Computed values

tetragonal MgZnGeSe4 in I-4 by HSE06 → theoretical smallest valence-to-conduction band separation at the same k-point 2.89 eV
Hf3N4 in R-3m by HSE06 → theoretical smallest valence-to-conduction band separation at the same k-point 2.54 eV, theoretical band gap with SOC 1.98 eV; vs experimental value: Hf3N4 (cubic (c-Hf3N4), I-43d): band gap 1.8 eV; Hf3N4 (cubic Th3P4 type, I-43d): band gap 1.8 eV (nearly direct; spectroscopy combined with theory, soft X-ray spectroscopy)
orthorhombic TaO2I in Imm2 by HSE06 → theoretical smallest valence-to-conduction band separation at the same k-point 1.63 eV
trigonal CsKTeO3 in P-3m1 by HSE06 → theoretical smallest valence-to-conduction band separation at the same k-point 4.82 eV
Li2ZnO2 in P-4m2 by HSE06 → theoretical smallest valence-to-conduction band separation at the same k-point 4.44 eV, density 3.91 g/cm3, E_hull (compound itself excluded from the hull) 89 meV atom⁻¹
rhombohedral RbBiHf2O6 in R3 by HSE06 → theoretical smallest valence-to-conduction band separation at the same k-point 5.15 eV
monoclinic Cs3InGa2S6 in C2/c by HSE06 → theoretical smallest valence-to-conduction band separation at the same k-point 4.05 eV
tetragonal zircon BiVO4 by HSE06 → theoretical smallest valence-to-conduction band separation at the same k-point 3.67 eV
GeO2 in Ama2 by r²SCAN+rVV10 → theoretical smallest valence-to-conduction band separation at the same k-point 4.55 eV; vs experimental value: GeO2 (rutile, P42/mnm): band gap 4.68 eV (10 K, optical absorption)
trigonal KNaSiF6 in P312 by HSE06 → theoretical smallest valence-to-conduction band separation at the same k-point 9.32 eV
RaCO3 in P63mc by HSE06 → theoretical smallest valence-to-conduction band separation at the same k-point 5.95 eV
monoclinic SbI3 in C2/m by HSE06 → theoretical smallest valence-to-conduction band separation at the same k-point 2.33 eV; vs experimental value: SbI3 (R-3): band gap 2.3 eV
cubic ZrOsTe in F-43m by HSE06 → theoretical smallest valence-to-conduction band separation at the same k-point 0.98 eV
Cs2BiReO6 in P3m1 by HSE06 → theoretical smallest valence-to-conduction band separation at the same k-point 4.00 eV
rhombohedral Hg3SnF6 in R-3 by HSE06 → theoretical smallest valence-to-conduction band separation at the same k-point 3.36 eV
monoclinic LiAl(CN2)2 in C2/c by HSE06 → theoretical smallest valence-to-conduction band separation at the same k-point 4.63 eV
monoclinic SrCaH2F2 in P21/m by HSE06 → theoretical smallest valence-to-conduction band separation at the same k-point 5.80 eV
orthorhombic LiAgTe in Pnma by HSE06 → theoretical smallest valence-to-conduction band separation at the same k-point 1.38 eV
trigonal Lu2CBr2 in P-3m1 by HSE06+D3 → theoretical smallest valence-to-conduction band separation at the same k-point 1.79 eV, density 8.07 g/cm3
orthorhombic GeS in Cmcm by HSE06 → theoretical smallest valence-to-conduction band separation at the same k-point 1.47 eV; vs experimental value: GeS (Pnma): smallest direct gap 1.59 eV (single crystal, 295 K, photoreflectance)
tetragonal Sr2CuNS in P4/mmm by HSE06 → theoretical smallest valence-to-conduction band separation at the same k-point 1.65 eV
rhombohedral ScGaF6 in R-3 by HSE06 → theoretical smallest valence-to-conduction band separation at the same k-point 9.30 eV
orthorhombic Ba2Sn in Pnma by HSE06 → theoretical smallest valence-to-conduction band separation at the same k-point 0.38 eV, density 4.90 g/cm3, E_hull (compound itself excluded from the hull) -71 meV atom⁻¹
orthorhombic Li3PdO2F in Pmmm by r2SCAN → theoretical smallest valence-to-conduction band separation at the same k-point 2.29 eV